First-principles data

| crystal | symmetry | system | method | remark | result | experiment |
|---|---|---|---|---|---|---|
| Sc₂GaN₃ | Pmmm | in the Sc₂InN₃ lattice | GGA-PBEsol | - | calculated electronic band gap 0.51 eV | - |
| antimonic sulfide | C2/c | - | HSE | - | lowest optical-branch frequency at the BZ center (negative for an imaginary mode) 27.24 cm⁻¹ | - |
| lithium iodide | P3̄m1 | -0.5% axial strain in the [11̄00] direction | HSE06+D3 | - | calculated lowest direct bandgap 5.225 eV; strain energy Es 0.044 meV/atom; uniaxial stress (+ tensile, − compressive) -0.062 GPa | unstrained LiI (Fm-3m): band gap 5.9 eV |
| MgAl5 | P1 | - | HSE | - | calculated electronic band gap 0.00 eV | - |
| Ga₃GeCN₃ | Pm | at p = 4.5 GPa | r2SCAN+D3(BJ)-ATM | without LO-TO splitting | highest-frequency Γ mode without LO–TO splitting 780 cm⁻¹ | - |
| ordered Mg₀.₅Zn₀.₅S | P4̄m2 | under biaxial strain of +2% in the (001) plane | WC | - | calculated electronic band gap 2.33 eV | - |
| Bi₂S₂Se | R3̄m | - | PET-MAD-S 1.6+D3(BJ) (machine-learned potential) | - | shear modulus (VRH average) 19.00 GPa; VRH-averaged elastic modulus E 48.45 GPa; elastic stiffness coefficient c11 77.23 GPa; elastic stiffness coefficient c12 24.19 GPa; elastic stiffness coefficient c13 22.56 GPa; elastic stiffness coefficient c33 42.86 GPa | - |
| Nb4InAlC2 | P-6m2 | - | GGA-PBEsol | - | intrinsic resistivity at 300 K 20.3 μΩ·cm | - |
| Ti₂RuAl₅ | Cmmm | - | r²SCAN | - | mean atomic volume 15.0 Å³ per atom | - |
| scandium monosulphide | P6₃/mmc | - | MS-B86bl | - | mean atomic volume 18.3 Å³ per atom | ScS (Fm-3m): volume 17.23 Å³/atom (diffraction) |
| indium orthoarsenate | Cmcm | - | r²SCAN | without LO-TO splitting | highest-frequency Γ mode without LO–TO splitting 905 cm⁻¹ | - |
| Ga₇NAs₆ | R3m | - | GGA-PBEsol | - | mean atomic volume 21.0 Å³ per atom | - |